First-principles data

Sr2CaPdAl3Ge2 in Amm2 | HSE06 | calculated band gap E$_{g}$ 0.0 eV
TaNb$_{2}$VN$_{4}$ (11-20) in P-6m2, 4.3 Å thick layer | PBEsol | calculated band gap E$_{g}$ 0.0 eV
IrRh$_{2}$Ni$_{2}$Al$_{5}$ (11-20) in R3m, 8.3 Å thick layer | HSE12s | calculated band gap E$_{g}$ 0.0 eV
La$_{3}$Zn$_{2}$Al, film, in (110) orientation,, about 13 Å thick, with cadmium in place of the outermost aluminum | r2SCAN | calculated band gap E$_{g}$ 0.0 eV
NiAuIn4 in P4/mmm, (101) surface, 14.6 Å film | PBEsol | calculated band gap E$_{g}$ 0.0 eV
GaAl$_{3}$AsSb$_{3}$ in P3m1 | r²SCAN-L | calculated band gap E$_{g}$ 0.0 eV
ScSe (scandium monoselenide) in P-6m2, (11-20)-oriented surface, 9.0 Å thick layer | rMS-RPBEl | calculated band gap E$_{g}$ 0.0 eV
Na3BaSr2AsSb2 in Amm2 | PBEsol+D3(BJ) | calculated band gap E$_{g}$ 0.9 eV
CuPt-ordered GaP$_{0.5}$As$_{0.5}$ (11-20) in R3m, 7.8 Å thick layer | HSEsol | calculated band gap E$_{g}$ 1.7 eV [experiment: bulk GaP0.5As0.5 (alloy, F-43m): band gap 2.0 eV (300 K)]
CaRh2GaGe in I4mm, (100) surface, 6.2 Å film | HSE06 | calculated band gap E$_{g}$ 0.0 eV
Ta4Mo, (100) film, about 11 Å thick ({210} on the underlying cubic axes), with Nb for the outermost Ta | WC | calculated band gap E$_{g}$ 0.0 eV
GaAlCl4 in P21/c | HSE06 | calculated band gap E$_{g}$ 5.2 eV
Pd4Au4Ag, (100) film, about 8 Å thick (on the ordered crystal's own axes), with Li for the outermost Au | HSE06 | calculated band gap E$_{g}$ 0.0 eV
SiC in Amm2, (010) surface, 6.3 Å film | HISS | calculated band gap E$_{g}$ 0.0 eV [experiment: bulk SiC (phase not stated): band gap 3.0 eV (300 K, hexagonal polytype, c = 15.117 A)]
Pt$_{7}$AlGe$_{2}$ in I4/mmm | HSE06 | calculated band gap E$_{g}$ 0.0 eV
LiAgC$_{2}$ (11-20) in P-6m2, 7.5 Å thick layer | PBEsol | calculated band gap E$_{g}$ 0.9 eV
MoNi$_{2}$Si$_{3}$ in R3m | r2SCAN | calculated band gap E$_{g}$ 0.0 eV
YTaAl (100) in P4/nmm, 6.1 Å thick layer | PBEsol | calculated band gap E$_{g}$ 0.0 eV
MnGeTe$_{3}$ in R-3 | HSE12 | calculated band gap E$_{g}$ 0.0 eV
TaW$_{3}$, film, in (010) orientation,, thickness ≈ 9 Å, indexed as {110} in the underlying cubic cell, Mo substituted for the outermost Ta | HSE06 | calculated band gap E$_{g}$ 0.0 eV
LuSF in R-3m | r2SCAN | calculated band gap E$_{g}$ 2.7 eV
Cr$_{2}$ZrS$_{4}$ (001) in C2/m, 10.8 Å thick layer | HSE06 | calculated band gap E$_{g}$ 0.0 eV
YCuOS in P4/nmm | GW (G₀W₀@HSE06) | calculated band gap E$_{g}$ 2.6 eV
ScHfAu$_{4}$ (010) in C2/m, 8.8 Å thick layer | PBEsol | calculated band gap E$_{g}$ 0.0 eV